Computed values

BaSrGe in Pnma / r2SCAN / formation energy from the elements -0.66 eV per atom
Nb₃InBa₂O₁₀ in Amm2 / r2SCAN / formation energy from the elements -2.88 eV per atom
Bi₂Sc₄O in I4/mmm / r2SCAN+rVV10 / formation energy from the elements -1.39 eV per atom
Nb₂Tl₃Se₄ in R3̄m / r2SCAN+rVV10 / formation energy from the elements -0.73 eV per atom
V₄CdMg₃F₁₆ in Cmmm / r2SCAN+U / formation energy from the elements -3.24 eV per atom
Al₂Tb₂Si₃ in R3̄m / r2SCAN / formation energy from the elements -0.52 eV per atom
Ir2Ga in P2/m / r2SCAN / formation energy from the elements -0.26 eV per atom
Ta₁₀TiFeCa₈Tl₄O₃₉ in P1 / r2SCAN / formation energy from the elements -2.95 eV per atom
Co₄Fe₃V in Im3̄m / r2SCAN / formation energy from the elements -0.13 eV per atom
GaPd₁₂Te₂₀Cl₃ in P3̄m1 / r2SCAN+rVV10 / formation energy from the elements -0.42 eV per atom
Ag₃SbTe₄ in C2/m / r2SCAN+rVV10 / formation energy from the elements -0.07 eV per atom
In₇AuY₈O₂₄ in P1̄ / r2SCANh / formation energy from the elements -2.70 eV per atom
Ba2Mo2O4(OH)F7 in P-1 / r2SCAN / formation energy from the elements -2.91 eV per atom
BiTa₄ in P4/nmm / r2SCAN / formation energy from the elements 0.02 eV per atom
germanium(II) bromide in P3̄m1 / r2SCAN+D4 / formation energy from the elements -0.55 eV per atom
ScY₆GdSi₈O₂₈ in P1 / r2SCAN / formation energy from the elements -3.47 eV per atom
HfGa₂Se₄ in P3m1 / HSE06 / formation energy from the elements -1.06 eV per atom
GeSi15C16 in Pmm2 / r2SCAN+rVV10 / formation energy from the elements -0.28 eV per atom
IrNd₂La in Pnma / r2SCAN / formation energy from the elements -0.52 eV per atom
AlMg₁₅Te₁₆ in C2/m / r2SCAN / formation energy from the elements -0.99 eV per atom
PbPd₄ in R3̄m / r2SCAN / formation energy from the elements -0.24 eV per atom
Zn₁₀Mg₁₀Ge₂Si₁₈AsN₃₉ in P1 / r2SCAN / formation energy from the elements -1.06 eV per atom
Nb₈BeCa₇F₄₈ in P1 / HSE06 / formation energy from the elements -3.50 eV per atom
Zr₉Li₄N₁₂ in C2/m / r2SCAN / formation energy from the elements -1.66 eV per atom
AgLa₄NaO₈ in Pmna / r2SCAN / formation energy from the elements -2.91 eV per atom
Pt₂Dy₂O₇ in Imma / r2SCAN / formation energy from the elements -2.20 eV per atom
Na₂BaO₆S in Cmc2₁ / r2SCAN+rVV10 / formation energy from the elements -1.98 eV per atom
In₁₂Hf₂₃ in P6̄2m, spin-paired calculation / r2SCAN / formation energy from the elements -0.15 eV per atom
AlInMg₂O₅ in R3m / r2SCAN / formation energy from the elements -2.72 eV per atom
Tm₇P₃S₆ in P3̄1m / r2SCAN / formation energy from the elements -2.19 eV per atom
Ti3Pt2C2 in R-3m / r2SCAN / formation energy from the elements -0.89 eV per atom
potassium tetrasilicate in R3m / r2SCAN / formation energy from the elements -2.80 eV per atom; vs measured: K2Si4O9 (P-1): formation enthalpy -4310 kJ/mol, or -2.98 eV/atom (298 K, thermochemical tables)